Simulation summary

| compound | symmetry | case | theory | remark | result | lab value |
|---|---|---|---|---|---|---|
| ordered Sn0.1Ge0.3Si0.6 | Imm2 | -3% biaxial strain in the (100) plane | PET-MAD-S 1.6 (machine-learned potential) | - | mean atomic volume 21.3 Å³ per atom | - |
| ZrFe4Au | F-43m | - | PBEsol | - | mean atomic volume 13.2 Å³ per atom | - |
| orthorhombic ZnGeN2 | - | - | r²SCAN | - | calculated density 6.074 g/cm³; mean nearest-neighbour distance 1.898 angstrom; lattice parameter a 5.447 angstrom; lattice constant b 6.425 angstrom; c 5.188 angstrom; mean separation ⟨d⟩ between germanium and its 4 closest neighbors 1.861 angstrom | a = 5.467, b = 6.446, c = 5.191 Å (powder XRD, on the paper's own axes) |
| h-BN | P63/mmc | +3.6% uniaxial strain along [1-100] | GW (G0W0@HSE06) | - | calculated E_gap 6.13 eV | unstrained BN (hexagonal, P63/mmc): band gap 5.9 eV (direct) |
| Ga4AlP2N2Sb | Imm2 | - | PET-MAD-S 1.6 (machine-learned potential) | - | E_f -0.34 eV atom⁻¹ | - |
| ordered In0.75Ga0.25Se | R3m | +1.6% uniaxial strain along [11-20], other dimensions held | r2SCAN+D3(BJ) | - | minimum optical phonon frequency ω_min at the Γ point (imaginary modes negative) 16.73 cm⁻¹ | - |
| AgAl3As2Se2 | P-4m2 | - | PBEsol | - | θD from elastic constants 282.1 K | - |
| A7 Sb | - | +1.5% biaxial strain in the (10-10) plane | PET-OMAD-S (machine-learned potential) | - | mean atomic volume 30.3 Å³ per atom | unstrained Sb (R-3m): volume 30.14 Å³/atom (diffraction) |
| SnGeSe3 | R-3 | - | vdW-DF3-opt1 | - | calculated E_gap 0.00 eV | - |
| HfTi2Ru3Al6 | Imm2 | - | rev-vdW-DF2 | doubtful: it includes the strain energy of another functional's geometry | E_f -0.53 eV atom⁻¹ | - |
| CuAgAl2Se4 | I-4 | - | SCAN | doubtful: it includes the strain energy of another functional's geometry | E_mix (ref. AgAlSe2 and CuAlSe2, both I-42d) 10.71 meV/atom | - |
| ZrZnGa2 | P4/mmm | at 1.5 GPa | SevenNet-0 (machine-learned potential) | without LO-TO splitting | maximum zone-center phonon frequency (no LO-TO splitting) 206 cm⁻¹ | - |
| LiAlTe2 | P-3m1 | - | TASK | - | effective mass of electrons 0.32 mₑ | - |
| Hf4RhAg | P4/mmm | - | r2SCAN+SOC | - | E_f -0.38 eV atom⁻¹ | - |
| Nb3Cu2 | I4/mmm | - | SevenNet-l3i5 (machine-learned potential) | - | E_f 0.03 eV atom⁻¹ | - |
| Zr6NiIn2 | P-62m | - | r²SCAN | - | mean atomic volume 21.6 Å³ per atom | - |
| KIrS2 | R3m | -1.5% uniaxial strain along [0001] | PBEsol | - | strain energy 1.343 meV/atom; uniaxial stress (+ tensile, − compressive) -1.280 GPa | - |
| M-LiTa3O8 | - | - | HSE06 | - | calculated E_gap 4.98 eV | - |
| Zn4SSe2Te | I-42m | - | Stillinger-Weber (force field) | without LO-TO splitting | maximum zone-center phonon frequency (no LO-TO splitting) 419 cm⁻¹ | - |
| Zr3ON | R32 | - | SevenNet-0 (machine-learned potential) | - | mean atomic volume 14.4 Å³ per atom | - |
| Al2B3As3Sb2 | Imm2 | - | MACE-MPA-0 (machine-learned potential) | doubtful: it relaxed to a cell whose proportions differ from the given one's by over 8% | θD from elastic constants 323.6 K | - |
| HfTiSi2S8 | I-4m2 | - | PBEsol | without LO-TO splitting | maximum zone-center phonon frequency (no LO-TO splitting) 598 cm⁻¹ | - |
| Hf3PbO8 | Immm | -2% biaxial strain in the (001) plane | r²SCAN | - | calculated smallest direct gap 2.309 eV | - |
| BaLaRh2Ge2 | P4mm | - | BEEF-vdW | - | mean atomic volume 24.4 Å³ per atom | - |